PET-OMat-S (machine-learned potential) run on Co4Mn3Fe (Im-3m) finished: average volume per atom = 11.6 Å³ per atom
r2SCAN-L run on SbTe5 (P2/m) finished: average volume per atom = 33.6 Å³ per atom
PBEsol+D3 run on Zn₃MgSe₃Te (Cm) finished: average volume per atom = 24.6 Å³ per atom
r²SCAN run on SnZnF₆ (R3̄) finished: average volume per atom = 11.2 Å³ per atom
r²SCAN run on SnPbSSe (R3m), at 2 GPa finished: average volume per atom = 26.1 Å³ per atom
PBE0+SOC run on Ga₃PAsSb (C222₁) finished: average volume per atom = 23.7 Å³ per atom
MACE-MPA-0 (machine-learned potential) run on Zn₇MgO₈ (P3m1), -3% biaxial strain in the (0001) plane finished: average volume per atom = 12.0 Å³ per atom
LDA run on AuPd₃ (I4/mmm), at 8 GPa finished: average volume per atom = 14.3 Å³ per atom
HSE06 run on CdMgCa₁₀ (I4/mmm) finished: average volume per atom = 39.3 Å³ per atom
HSE06 run on MoN (P6₃/mmc), +2.4% biaxial strain in the (11-20) plane finished: average volume per atom = 10.1 Å³ per atom [observed: unstrained MoN (P63mc): volume = 10.01 Å³/atom (diffraction)]
PBEsol run on CaB2GeO6 (R-3) finished: average volume per atom = 10.0 Å³ per atom
r2SCAN+D3(BJ)-ATM run on AlB₂P₃ (P3m1), at 12 GPa finished: average volume per atom = 13.2 Å³ per atom
r²SCAN run on YNa₂KCl₆ (R3) finished: average volume per atom = 28.2 Å³ per atom
optB88-vdW run on GaCuSe₂ (P3m1) finished: average volume per atom = 23.0 Å³ per atom [observed: GaCuSe2 (I-42d): volume = 21.76 Å³/atom (293 K, diffraction)]
HSE06 run on Ir₂RuSi₂ (P3̄m1) finished: average volume per atom = 13.8 Å³ per atom
rev-vdW-DF2 run on LiScNiSi (F-43m), -1.2% biaxial strain in the (001) plane finished: average volume per atom = 13.0 Å³ per atom